Calculated properties

Q: What does HSE06+D3 give for skippenite (Bi2Se2Te) (R-3m, no. 166) (biaxial ε∥ = +4.5%, (11-20) plane)?
A: The calculated band gap is 1.23 eV.
In the lab, unstrained Bi2Se2Te (alloy, R-3m) shows a band gap of 0.25 eV (ARPES at 10-80 K).

Q: What does HSE06 give for CaLa3Pt2Si2 (P1)?
A: The calculated band gap is 0.00 eV.

Task: estimate the optB86b-vdW result for Al2PAs (P1, no. 1).
Answer: calculated band gap 1.34 eV

Q: What does HSE06 give for TaCo4Al5 (P4/mmm) (+0.5% biaxial strain in the (001) plane)?
A: The calculated band gap is 0.00 eV.